Computed values

When a two-dimensional (2D) nanosheet of BSe (bilayer, parallel stacking, Se over B) is calculated with rVV10, the ionization potential (IP) is 5.54 eV.

We ran PET-OMat-S (machine-learned potential) on MoWAl10 (P312) (1 + 1 superlattice) and found that its Debye temperature ΘD from the average sound velocity is 597.8 K.

When rhombohedral MgCN2 (No. 166) is calculated with PET-OMAD-S (machine-learned potential), the average volume per atom is 10.8 Å³/atom.

We ran PBEsol on LaYN2 (P4/mmm) (1 + 1 superlattice) and found that its average DOS within approximately ±0.4 eV of the Fermi level is 0.195 states/eV per atom.

When tetragonal Ga2SnBi2 (No. 139) is calculated with vdW-DF-cx, the average volume per atom is 26.7 Å³/atom.

We ran MACE-MPA-0 (machine-learned potential) on tetragonal RuInSn (No. 125) (2/2 superlattice) and found that its E_form is -0.11 eV per atom.

When orthorhombic TiCl2I2 (No. 65) is calculated with r2SCAN (remark: doubtful: it includes the strain energy of another functional's geometry), the E_form is -1.38 eV per atom.

When GeSeS (P21/c) (2 + 2 superlattice) is calculated with MACE-MPA-0+D3(BJ) (machine-learned potential), the average volume per atom is 25.8 Å³/atom.

When rhombohedral Hf3Nb3Si2 (No. 148) (2/2 superlattice) is calculated with PBEsol, the E_form is -0.34 eV per atom.

When hexagonal Au2InSn (No. 187) (3/3 superlattice) is calculated with r2SCAN (remark: doubtful: the k-mesh, or the interpolation on it, may be too coarse), the lattice constant c is 17.04 angstrom.

We ran HSE12s on tetragonal Pd2AgZn (No. 123) and found that its calculated band-gap energy is 0.00 eV.

We ran PBEsol on tetragonal TlAgSe (No. 129) and found that its E_form is -0.20 eV per atom. Experiment gives TlAgSe (Pnma) a formation enthalpy of -74.3 kJ/mol, or -0.2567 eV/atom (298 K, EMF).

When monoclinic HfZrTiRuN4 (No. 6) (2/2 superlattice) is calculated with PET-MAD-S 1.6 (machine-learned potential), the bulk modulus B is 251 GPa.

When orthorhombic SrCaPd4Al2 (No. 25) (1/1 superlattice) is calculated with r2SCAN, the average DOS within approximately ±0.4 eV of the Fermi level is 0.352 states/eV per atom.

We ran PBEsol+D3(BJ)+SOC on Sn3Te (P4/mmm) (remark: doubtful) and found that its average DOS within approximately ±0.4 eV of the Fermi level is 0.485 states/eV per atom.

When tetragonal Mn4Al2InGa (No. 123) (1/1 superlattice) is calculated with PET-OMat-S (machine-learned potential), the E_form is -0.10 eV per atom.

We ran r2SCAN on Ti6NiPt (Pm-3) (1 + 1 superlattice) and found that its volumetric mass density is 7.291 g/cc, its ⟨dNN⟩ is 2.523 angstrom, its a-axis lattice constant is 4.976 angstrom, its average distance from Pt to its 12 nearest neighbors is 2.793 angstrom and its average distance from Ni to its 12 nearest neighbors is 2.770 angstrom.

When a two-dimensional (2D) nanosheet of ordered In0.5Ga0.5Se (parallel-stacked bilayer, Se on top of Se) is calculated with LDA, the calculated band-gap energy is 1.31 eV.

When orthorhombic Au4AgIn (No. 65) is calculated with WC, the calculated band-gap energy is 0.00 eV.

When Ca2La2Zn2Al (R3m) (4 + 4 superlattice) is calculated with HISS, the average DOS within approximately ±0.4 eV of the Fermi level is 0.693 states/eV per atom.

When Sr2AlInSn3 (Cm) (1 + 1 superlattice) is calculated with r2SCAN, the volumetric mass density is 5.435 g/cc, the ⟨dNN⟩ is 3.073 angstrom, the a-axis lattice constant is 12.12 angstrom, the lattice constant b is 4.538 angstrom, the lattice constant c is 7.832 angstrom and the lattice angle β of the conventional cell is 107.4 degrees.

We ran r2SCAN on BaSrCaMg (Pm) (2 + 2 superlattice) and found that its bulk modulus B is 15 GPa.

When trigonal Mg2ZnAs2 (No. 156) is calculated with r2SCAN, the E_form is -0.61 eV per atom.

We ran PBEsol on monoclinic LaLuO3 (No. 10) (1/1 superlattice) and found that its Debye temperature ΘD from the average sound velocity is 320.3 K.

We ran r2SCAN on tetragonal MgCdTeSe (No. 123) (3/3 superlattice) and found that its E_form is -0.83 eV per atom.

When monoclinic SrY2S4 (No. 10) is calculated with WC (remark: doubtful: it includes the strain energy of another functional's geometry), the E_form is -2.16 eV per atom.

When trigonal VCrGaC (No. 164) is calculated with PBEsol, the average DOS within approximately ±0.4 eV of the Fermi level is 0.703 states/eV per atom.

We ran HSEsol on rhombohedral InBiTeSe (No. 160) (1/1 superlattice) and found that its calculated band-gap energy is 0.20 eV.

When hexagonal Hf2Ru2SiGe (No. 187) (2/2 superlattice) is calculated with MS-B86bl, the average volume per atom is 16.1 Å³/atom.

When tetragonal TaMnO2F4 (No. 123) (1/1 superlattice) is calculated with HSE06, the calculated band-gap energy is 0.00 eV.

When orthorhombic LaCuHgAu (No. 38) (1/1 superlattice) is calculated with HISS, the average DOS within approximately ±0.4 eV of the Fermi level is 0.480 states/eV per atom.

We ran SCAN+rVV10 on rhombohedral CdHgSeS (No. 160) (1/1 superlattice) and found that its average DOS within approximately ±0.4 eV of the Fermi level is 0.373 states/eV per atom.